Computed values

r²SCAN run on GaAlB3N2P3 (space group Cm, #8) finished: DOS near E_F (about ±0.4 eV) = 0.113 states/eV per atom
rVV10 run on MoTaSe3Te (space group P3m1, #156), neutral O interstitial, 24-atom supercell finished: greatest distance moved by any host atom = 0.124 angstrom
LDA run on beryllium zinc oxide (BeZnO2) (space group P3m1, #156), neutral O vacancy defect (next to 3 Be and 1 Zn), vs. pure elements, 36 atoms/cell (remark: doubtful: it includes the strain energy of another functional's geometry) finished: formation enthalpy = 5.87 eV
RPBE run on CsKF2 (space group P4/mmm), (110) surface, 11.7 Å film finished: electron affinity χ = 0.82 eV
r²SCAN run on intermetallic CoAg (space group R-3m, #166), (11-20) face, 9.5 Å thick film finished: workfunction = 4.12 eV
HSE03 run on rutile GeO2 (space group P42/mnm, #136), (100) face, 6.6 Å thick film finished: calculated minimum direct band gap = 3.965 eV; vs measured: bulk GeO2 (rutile, P42/mnm): band gap = 4.6 eV (single crystal, spectroscopic ellipsometry)
PBE run on In2CS (space group R3m), (11-20) surface, 3.8 Å film finished: IP = 5.19 eV
PBEsol run on intermetallic SrIn2, (10-10)-oriented film, approximately 9 Å thick, with Bi on the outermost In sites (remark: doubtful) finished: DOS near E_F (about ±0.2 eV) = 0.363 states/eV per atom
PBEsol run on intermetallic TaRu3 (space group Pm-3m, #221), (111) face, 8.9 Å thick film finished: DOS near E_F (about ±0.2 eV) = 1.032 states/eV per atom
MACE-MPA-0 (machine-learned potential) run on L12 Fe3Pt (space group Pm-3m) finished: volume per atom = 13.1 Å³ per atom; vs measured: volume = 12.97 Å³/atom (diffraction)
HSE06@PBE run on yttrium hafnium zirconium oxide (Y4HfZr3O14) (space group R-3m, #166) finished: calculated band gap = 4.67 eV
PBE+D3(BJ) run on SnSSe (space group P-3m1, #164), two-dimensional structure, 1L nanosheet finished: formation energy from the elements = -0.35 eV/atom
PBE+D3(BJ) run on gallium aluminum antimonide (GaAlSb2) (space group R3m, #160) finished: calculated minimum direct band gap = 0.189 eV
revPBE run on nickel aluminum oxide (NiAl2O4) (space group Fd-3m, #227) finished: largest atomic spin magnetic moment = 1.576 μB
r²SCAN run on hafnium niobium chromium nitride (HfNbCrN3) (space group P3m1, #156), (11-20) face, 7.9 Å thick film (remark: doubtful) finished: DOS near E_F (about ±0.2 eV) = 0.513 states/eV per atom
optB88-vdW run on Li2FCl (space group P3m1, #156), (11-20) face, 14.2 Å thick film finished: E_surf = 0.10 J/m²